Computed values

* wurtzite-stannite Cu₂MgSiS₄, r2SCAN-optimized structure: mBJ theoretical bandgap 2.58 eV; vs experimental value: band gap = 3.2 eV (orthorhombic)
* orthorhombic Ba₅In₄Te₄S₇ (space group Imm2, No. 44), cell and ions relaxed in r2SCAN+rVV10: DD-r2SCANH with spin-orbit coupling theoretical bandgap 2.46 eV; vs experimental value: band gap = 2.13 eV (optical absorption edge)